| formula | space group | system | functional | remark | result | measured |
|---|---|---|---|---|---|---|
| rock-salt LaN | Fm-3m | - | r2SCAN+rVV10 | - | cell volume per atom 18.5 Å3/atom | volume = 18.62 Å³/atom (diffraction) |
| rhombohedral LaCuO3 | - | (10-14) facet | r2SCAN+rVV10 | - | WF 5.89 eV | - |
| AlB2-type ThNi2 | - | (10-12) facet, no spin | DFT (r2SCAN) | - | surface energy 1.56 J/m2 | - |
| Co10GeB3 | Fm-3m | - | DFT (r2SCAN) | - | cell volume per atom 9.8 Å3/atom | - |
| HfGeTe3 | Pnma | - | r2SCAN+rVV10 | - | elastic shear modulus 14 GPa; Young's modulus E 35 GPa | - |
| Sm3TmO6 | R-3 | (21-34) surface | DFT (r2SCAN) | 4f levels left out | χ (semilocal DFT) 0.54 eV | - |
| Sm2Sn2O7 | Fd-3m | - | hybrid DFT (HSE06) | 4f levels left out | calculated band gap 4.50 eV | - |
| MgAl(HPO4)(PO4)·2H2O | P21 | - | a learned potential, harmonic, on a structure that the potential relaxed and DFT didn't | - | minimum optical mode frequency at Γ from a machine-learning force field (MLFF, imaginary modes negative) 87 cm⁻¹; MLIP highest zone-center phonon frequency without the non-analytical correction 3796 cm⁻¹; minimum phonon frequency over cell-doubling q-points with a machine-learned interatomic potential (negative values denote imaginary frequencies) 50 cm⁻¹; most negative phonon frequency (MLIP, 0 if no imaginary modes) 0 cm⁻¹; maximum phonon frequency (machine-learning potential) 3802 cm⁻¹; MLIP-predicted mean phonon wavenumber 830 cm⁻¹ | - |
| MgAl2S4 | Pnma | - | G₀W₀@r2SCAN | - | calculated Eg^dir (G0W0+SOC) 4.85 eV; calculated minimum direct gap minus fundamental gap from G0W0 with spin-orbit coupling 0.01 eV | - |
| ZnIn2SnSb4 | I-42m | (213) facet | r2SCAN+rVV10 | may be polar | surface energy 0.71 J/m2 | - |
| ordered Mg0.5Zn0.5Te0.5Se0.5 | R3m | (01-18) facet | DFT (r2SCAN) | - | surface energy 0.40 J/m2 | - |
| delta′-Ti2N | I41/amd | (001) facet | DFT (r2SCAN) | - | surface energy 2.06 J/m2 | - |